DFT results

We ran r2SCAN on ScRh2Sn (space group I4/mmm) and found that its shear modulus is 79.6 GPa, its Young's modulus is 207 GPa, its Poisson ratio is 0.30, its density is 9.37 g/cm³, its hydrostatic bulk modulus is 172 GPa and its universal anisotropy index is 0.48. We ran r2SCAN on Na4MoO2N2 (space group P-1) and found that its shear modulus is 27.1 GPa, its Young's modulus is 69.6 GPa, its Poisson ratio is 0.28, its density is 3.08 g/cm³, its hydrostatic bulk modulus is 53.0 GPa and its universal anisotropy index is 0.68. When Ca2Fe2As2N (space group C2/m) is calculated with r2SCAN, the shear modulus is 39.7 GPa, the Young's modulus is 100 GPa, the Poisson ratio is 0.26, the density is 4.75 g/cm³, the hydrostatic bulk modulus is 69.3 GPa and the universal anisotropy index is 0.40. We ran r2SCAN on TiIrPtGa (space group I-4m2) and found that its shear modulus is 95.0 GPa, its Young's modulus is 251 GPa, its Poisson ratio is 0.32, its density is 14.4 g/cm³, its hydrostatic bulk modulus is 235 GPa and its universal anisotropy index is 1.1. When Ca2Ag5Ga2 (space group P4/mmm) is calculated with r2SCAN, the shear modulus is 11.3 GPa, the Young's modulus is 31.9 GPa, the Poisson ratio is 0.42, the density is 6.83 g/cm³, the hydrostatic bulk modulus is 63.9 GPa and the universal anisotropy index is 2.0. When Ca3La3YS8 (space group R-3m) is calculated with r2SCAN+rVV10, the shear modulus is 37.7 GPa, the Young's modulus is 94.4 GPa, the Poisson ratio is 0.25, the density is 3.86 g/cm³, the hydrostatic bulk modulus is 63.0 GPa and the universal anisotropy index is 0.77. We ran r2SCAN on LaMg2Ag (space group Cmcm) and found that its shear modulus is 23.8 GPa, its Young's modulus is 61.3 GPa, its Poisson ratio is 0.29, its density is 4.84 g/cm³, its hydrostatic bulk modulus is 47.5 GPa and its universal anisotropy index is 0.74. When RbInS2 (space group C2/c) is calculated with r2SCAN+rVV10, the shear modulus is 11.5 GPa, the Young's modulus is 30.5 GPa, the Poisson ratio is 0.33, the density is 3.73 g/cm³, the hydrostatic bulk modulus is 29.5 GPa and the universal anisotropy index is 0.92. When spinel magnesium indium oxide is calculated with r2SCAN, the shear modulus is 65.0 GPa, the Young's modulus is 170 GPa, the Poisson ratio is 0.31, the density is 5.90 g/cm³, the hydrostatic bulk modulus is 148 GPa and the universal anisotropy index is 0.25. When Bi3AsSe3 (space group P21/m) is calculated with r2SCAN+rVV10, the shear modulus is 15.7 GPa, the Young's modulus is 40.1 GPa, the Poisson ratio is 0.27, the density is 7.49 g/cm³, the hydrostatic bulk modulus is 27.6 GPa and the universal anisotropy index is 3.6. We ran r2SCAN on NaCuSe (space group P4/nmm) and found that its shear modulus is 23.3 GPa, its Young's modulus is 59.8 GPa, its Poisson ratio is 0.28, its density is 4.90 g/cm³, its hydrostatic bulk modulus is 46.0 GPa and its universal anisotropy index is 0.53. When NbRh2Al3 (space group P4/mmm) is calculated with r2SCAN, the shear modulus is 97.4 GPa, the Young's modulus is 249 GPa, the Poisson ratio is 0.28, the density is 7.32 g/cm³, the hydrostatic bulk modulus is 187 GPa and the universal anisotropy index is 0.32. We ran r2SCAN on MgMn5Se6 (space group C2/m) and found that its shear modulus is 41.6 GPa, its Young's modulus is 104 GPa, its Poisson ratio is 0.26, its density is 5.33 g/cm³, its hydrostatic bulk modulus is 71.3 GPa and its universal anisotropy index is 0.01. We ran r2SCAN on Mg2AgAu2 (space group P4/mbm) and found that its shear modulus is 23.6 GPa, its Young's modulus is 64.7 GPa, its Poisson ratio is 0.37, its density is 9.92 g/cm³, its hydrostatic bulk modulus is 79.0 GPa and its universal anisotropy index is 1.6. When Sr3InO (space group C2/c) is calculated with r2SCAN+rVV10, the shear modulus is 12.3 GPa, the Young's modulus is 32.2 GPa, the Poisson ratio is 0.31, the density is 4.11 g/cm³, the hydrostatic bulk modulus is 28.1 GPa and the universal anisotropy index is 1.9. We ran r2SCAN on Ti2AlC (space group R3m) and found that its shear modulus is 118 GPa, its Young's modulus is 279 GPa, its Poisson ratio is 0.18, its density is 4.03 g/cm³, its hydrostatic bulk modulus is 145 GPa and its universal anisotropy index is 0.02. Experiment gives Ti2AlC (P63/mmc) a shear modulus of 119 GPa (polycrystal, resonant ultrasound spectroscopy), a Young's modulus of 270 GPa (ceramic), a Poisson's ratio of 0.19 (polycrystal, ultrasonic speeds of sound), a density of 4.11 g/cm³ (theoretical density from lattice parameters) and a bulk modulus of 144 GPa (polycrystal, ultrasonic speeds of sound). We ran r2SCAN on Y3Ni2Ge4 (space group C2/m) and found that its shear modulus is 56.4 GPa, its Young's modulus is 142 GPa, its Poisson ratio is 0.26, its density is 6.42 g/cm³, its hydrostatic bulk modulus is 95.7 GPa and its universal anisotropy index is 0.21. We ran r2SCAN+rVV10 on Cu4HfTe4 (space group I-42m) and found that its shear modulus is 29.4 GPa, its Young's modulus is 75.8 GPa, its Poisson ratio is 0.29, its density is 7.19 g/cm³, its hydrostatic bulk modulus is 59.7 GPa and its universal anisotropy index is 0.31. When Sc2ZrIr (space group Cmcm) is calculated with r2SCAN, the shear modulus is 27.8 GPa, the Young's modulus is 75.1 GPa, the Poisson ratio is 0.35, the density is 7.30 g/cm³, the hydrostatic bulk modulus is 83.5 GPa and the universal anisotropy index is 1.7. We ran r2SCAN on YPtSi (space group Pnma) and found that its shear modulus is 68.0 GPa, its Young's modulus is 176 GPa, its Poisson ratio is 0.29, its density is 9.28 g/cm³, its hydrostatic bulk modulus is 138 GPa and its universal anisotropy index is 0.27. We ran r2SCAN on MgUB2O7 (space group Pbcm) and found that its shear modulus is 36.8 GPa, its Young's modulus is 97.9 GPa, its Poisson ratio is 0.33, its density is 4.64 g/cm³, its hydrostatic bulk modulus is 85.1 GPa and its universal anisotropy index is 7.2. As measured, it has a density of 4.7 g/cm³ (orthorhombic, X-ray diffraction). When Ba5Re3O15Cl (space group P63cm) is calculated with r2SCAN, the shear modulus is 24.0 GPa, the Young's modulus is 63.3 GPa, the Poisson ratio is 0.32, the density is 6.21 g/cm³, the hydrostatic bulk modulus is 57.8 GPa and the universal anisotropy index is 0.05. We ran r2SCAN on Ca2Mn2Ge2N (space group C2/m) and found that its shear modulus is 53.1 GPa, its Young's modulus is 128 GPa, its Poisson ratio is 0.20, its density is 4.67 g/cm³, its hydrostatic bulk modulus is 71.4 GPa and its universal anisotropy index is 0.40. When MnPd3Au2 (space group Cmmm) is calculated with r2SCAN, the shear modulus is 46.5 GPa, the Young's modulus is 127 GPa, the Poisson ratio is 0.37, the density is 13.5 g/cm³, the hydrostatic bulk modulus is 157 GPa and the universal anisotropy index is 1.7.